First-principles data

With TM, we obtain for FeCo4In5 [P4/mmm] (remark: doubtful) a magnetic moment per atom of 0.4 μB/atom.
Calculations on CeOF [P4/nmm] with vdW-DF2 yield a magnetic moment per atom of 0.3 μB/atom.
With HSE03, we obtain for WCr2PtP [P4/mmm] a magnetic moment per atom of 0.0 μB/atom.
Calculations on KMnVF6 [P312] with LDA+U yield a magnetic moment per atom of 0.8 μB/atom.
Calculations on L10 CoPt with rSCAN yield a magnetic moment per atom of 1.3 μB/atom. Experiment gives it a net moment of 1.2 μB/atom.
With WC, we obtain for Rh5Fe [P4/mmm] a magnetic moment per atom of 0.0 μB/atom.
Calculations on TaNb2MoCo8 [P3m1] (pressurized to 5 GPa) with hybrid DFT (HSE06) (remark: doubtful) yield a magnetic moment per atom of 1.6 μB/atom.
Calculations on BiVCl6 [R-3] (-1% uniaxial strain along [0001]) with HSEsol yield a magnetic moment per atom of 0.2 μB/atom.